Computed values

dipotassium monoxide in No. 139 by HSE → ΔH_f -0.8 eV atom⁻¹ [measured: K2O (Fm-3m): formation enthalpy = -363.3 kJ/mol (298 K, Kubaschewski thermochemical tables)]
Mn3(BO3)2 in C2/m by r2SCAN+U → ΔH_f -2.3 eV atom⁻¹
mercuric bromoiodide in No. 109 by r2SCAN+D4 → ΔH_f -0.4 eV atom⁻¹
La2Ni2I in C2/m by r²SCAN → ΔH_f -0.8 eV atom⁻¹